Computed values

formula	symmetry	system	method	result	expt.
NiAs-type CrSb	-	-	r2SCAN	density of electronic states g(E) within roughly 0.2 eV on either side of the Fermi level 0.474 states/eV per atom; electron spin polarization in an energy window around EF 75.93 %; largest atomic spin magnetic moment 3.261 μB	ordered moment 2.5 μB (for Cr, 5 K, neutron powder diffraction)
GaInAsSb	C2/m	at 4 GPa	PBE	V/N 22.8 A^3/atom	-
La3Si2	P4/mbm	-0.8% biaxial strain in the (001) plane	r2SCAN	out-of-plane strain normal to (001) 0.568 %	-
monoclinic SnSi7	Pm	(100) biaxial strain, ε∥ = +1.5%, ε⊥ = 0	PBE	lowest optical phonon frequency at Γ (imaginary shown as negative) 53.98 1/cm	-